DFT results

Compound & Space group & System & Theory & Remark & Result & experimental value \\
\hline
Tl$_2$AlF$_6$ (thallium aluminum fluoride) & C2/m, No. 12 & - & GGA-PBEsol & - & bulk modulus B$_0$ 46 GPa & - \\
C18H14O2Se2 & P-1 & - & r²SCAN+D3(BJ) & - & average volume per atom 10.6 Å³ per atom & - \\
Au$_2$AsPSe$_8$ & P-4, No. 81 & - & TM & doubtful: it relaxed to a cell whose proportions differ from the given one's by over 8% & average volume per atom 24.0 Å³ per atom & - \\
NiRh7Pd2 & C2 & +0.8% biaxial strain in the (001) plane & GGA-PBEsol & - & d$_{max}$ from Ni to its first coordination shell 2.683 angstrom; lattice strain perpendicular to the (001) planes -0.509 % & - \\
Heusler Zn$_2$AgAu & - & - & MACE-MPA-0 (machine-learned potential) & - & average volume per atom 16.1 Å³ per atom & volume = 15.60 Å³/atom (diffraction) \\
Na2UO3 & C2/m & - & HSE06 hybrid DFT & - & net spin moment 0.33 μB per atom & - \\
face-centered cubic Ar & - & - & rVV10 & - & calculated minimum direct band gap 8.361 eV & band gap = 14.19 eV (fcc) \\
Ti2NbSb & P4/mmm & - & r2SCAN meta-GGA & - & density of electronic states g(E) within roughly 0.2 eV on either side of the Fermi level 0.746 states/eV per atom; ⟨v$_F$⟩ 3.314 10⁵ m/s & - \\
FeB-type MnB & - & moments alternating up-down-up-down & GGA-PBEsol & - & a 5.358 angstrom; b lattice parameter 2.966 angstrom; lattice parameter c 3.998 angstrom; crystal density 6.873 g/cc; mean nearest-neighbour distance 1.960 angstrom & MnB (Pnma): a = 5.563, b = 2.977, c = 4.147 Å (300 K, diffraction, on the paper's own axes), density = 6.2 g/cm³ (288 K) \\
Ti$_2$Mn$_2$CSi$_2$ & I4/mmm, No. 139 & - & HSE06 hybrid DFT & doubtful & elastic stiffness coefficient c$_{44}$ 51.30 GPa; ν (Hill average) 0.234; longitudinal sound speed in the polycrystalline material 7.100 km/s; transverse sound velocity v$_t$ of the polycrystalline aggregate 4.182 km/s; Debye temperature from elastic constants 572.7 K & - \\
intermetallic AlRu$_7$ & Fm-3m, No. 225 & - & r2SCAN meta-GGA & - & crystal density 11.18 g/cc; mean nearest-neighbour distance 2.682 angstrom; a 7.586 angstrom; average Al-site bond length (12 nearest neighbors) 2.682 angstrom & - \\
HgInGa$_4$Te$_8$ (mercury indium gallium telluride) & P-42m, No. 111 & - & r2SCAN meta-GGA & - & average volume per atom 33.0 Å³ per atom & - \\
Sb$_6$TeSe$_3$ & Pm, No. 6 & (100) plane strained biaxially by +3.6%, remaining dimensions unchanged & r2SCAN meta-GGA & - & density of electronic states g(E) within roughly 0.2 eV on either side of the Fermi level 0.393 states/eV per atom; strain energy 16.46 meV/atom; average in-plane normal stress (+ tensile, − compressive) 2.296 GPa & - \\
Hg$_5$Cd$_2$S$_4$Se$_3$ & R3m, No. 160 & - & Stillinger-Weber (force field) & - & shear modulus (VRH average) 25.47 GPa; Hill-averaged Young's modulus 66.98 GPa; elastic stiffness coefficient c$_{11}$ 97.38 GPa; elastic stiffness coefficient c$_{12}$ 43.13 GPa; elastic stiffness coefficient c$_{13}$ 40.30 GPa; elastic stiffness coefficient c$_{33}$ 100.9 GPa & - \\
intermetallic NbW$_7$ & P4/mmm, No. 123 & under 8 GPa & r2SCAN meta-GGA & - & average volume per atom 15.7 Å³ per atom & - \\
CsTiSe$_2$ (cesium titanium selenide) & C2/c, No. 15 & - & GGA-PBEsol & - & calculated band gap 0.26 eV & - \\
Y$_6$As$_2$P$_3$Te & C2/m, No. 12 & - & GGA-PBEsol & - & average Y-site bond length (6 nearest neighbors) 2.868 angstrom & - \\
LaCr2Si2 & I4/mmm & - & HSE06 hybrid DFT & not the ground state; doubtful & spin polarisation near the Fermi level -24.27 % & - \\
MgO & Pm-3m & at 16 GPa & MACE-MPA-0 (machine-learned potential) & - & average volume per atom 8.3 Å³ per atom & MgO (Fm-3m) at ambient pressure: volume = 9.31 Å³/atom (296 K, diffraction) \\
MgAl$_2$O$_4$ (magnesium aluminum oxide) & R3m, No. 160 & -3.6% strain along [11-20], no Poisson relaxation & HSE06 hybrid DFT & - & calculated band gap 6.81 eV & - \\
Mg2LaTaO6 & R-3 & at 5 GPa & DD-RSH-CAM & - & energy at which optical absorption first reaches 10 per micrometre 7.274 eV; optical reflectivity at a wavelength of 589 nm 9.275 %; real refractive index (589 nm) 1.876; extinction coefficient at 589 nm 0.000; real refractive index (193 nm) 2.273; extinction coefficient at 193 nm 0.000 & - \\
intermetallic Ni$_4$Sn & R-3m, No. 166 & - & PET-OMat-S (machine-learned potential) & - & lowest ω$_{opt}$(Γ) (< 0 if imaginary) 79.59 1/cm & - \\
CsBrF$_6$ & R-3m, No. 166 & - & optB88-vdW & - & effective mass of electrons 1.65 m_0 & - \\
TaTi2SiC4 & P3m1 & -4.5% biaxial strain in the (10-10) plane, other dimensions held & DFT-LDA & - & density of electronic states g(E) within roughly 0.2 eV on either side of the Fermi level 0.274 states/eV per atom & - \\
Ag$_2$MgI$_4$ (silver magnesium iodide) & Cmmm, No. 65 & - & optB88-vdW & doubtful & m$_h$* (harmonic average over directions) 0.393 m_0 & - \\
Li$_2$SnP$_2$ (lithium tin phosphide) & P-3m1, No. 164 & - & AM05 & doubtful: it includes the strain energy of another functional's geometry & formation enthalpy -0.29 eV per atom & - \\
L12 GaFe$_3$ & Pm-3m, No. 221 & +2% uniaxial deformation along [110] & SCAN & - & density of electronic states g(E) within roughly 0.2 eV on either side of the Fermi level 0.426 states/eV per atom; ⟨v$_F$⟩ 3.488 10⁵ m/s; spin polarisation near the Fermi level -46.80 %; largest single-site spin moment (m$_{max}$) 2.542 Bohr magnetons & unstrained GaFe3 (Fm-3m): ordered moment = 1.7 μB (for Fe) \\
PbSnCdSe3 & I4mm & - & r²SCAN+SOC & doubtful: it includes the strain energy of another functional's geometry & formation enthalpy -0.53 eV per atom & - \\
Zn3SiO & Imma & - & r2SCAN meta-GGA & - & formation enthalpy -0.26 eV per atom & - \\
TiZr$_2$C$_2$ (titanium zirconium carbide) & Immm, No. 71 & - & SevenNet-0 (machine-learned potential) & - & formation enthalpy -0.68 eV per atom & - \\
C14H8Se2 & P21/c & +2% biaxial strain in the (100) plane, other dimensions held & rVV10 & - & effective mass of electrons 2.15 m_0 & - \\
Li2RaGeSe4 & I-42m & - & GGA-PBEsol & - & elastic stiffness coefficient c$_{33}$ 45.57 GPa; elastic stiffness coefficient c$_{44}$ 15.82 GPa; ν (Hill average) 0.295; longitudinal sound speed in the polycrystalline material 3.419 km/s; transverse sound velocity v$_t$ of the polycrystalline aggregate 1.845 km/s; Debye temperature from elastic constants 207.0 K & - \\